{"compound": "Y3Sc2SiTe5", "space_group": "C2/m", "system": "-0.8% biaxial strain in the (010) plane", "method": "r2SCAN", "unit cell dimension a [Å]": 13.43, "unit cell dimension b [Å]": 6.012, "lattice constant c [Å]": 8.422, "D_calc [g/cm^3]": 5.275, "average nearest-neighbour interatomic distance [Å]": 2.895, "min. Si–1NN distance [Å]": 2.741}
{"compound": "NdPt2Zn3", "space_group": "P6/mmm, No. 191", "method": "PET-OMat-S (machine-learned potential)", "heat of formation [eV/atom]": -0.72}
{"compound": "1T-PdSe2", "method": "LDA", "volume per atom [A^3/atom]": 18.7, "measured": "PdSe2 (Pbca): volume 21.20 Å³/atom (diffraction)"}
{"compound": "WOs2Ga", "space_group": "P4/mmm, No. 123", "method": "r2SCAN", "heat of formation [eV/atom]": -0.02}
{"compound": "A15 V3Sn", "method": "LDA", "lowest optical-branch frequency at the BZ center (negative for an imaginary mode) [cm⁻¹]": 90.56}
{"compound": "Pb3SiSe", "space_group": "Imma, No. 74", "system": "lattice fixed to that of Ba3SiSe", "method": "PBEsol", "electronic DOS in a window of about ±0.2 eV centered on the Fermi energy [states/eV per atom]": 0.593}
{"compound": "Li2YScS4", "space_group": "P2/m, No. 10", "method": "SevenNet-0 (machine-learned potential)", "lowest optical-branch frequency at the BZ center (negative for an imaginary mode) [cm⁻¹]": 84.33}
{"compound": "HfTaSnTe6", "space_group": "P3m1", "system": "+1% uniaxial strain along [11-20]", "method": "HSE06+D3(BJ)", "electronic DOS in a window of about ±0.2 eV centered on the Fermi energy [states/eV per atom]": 0.258}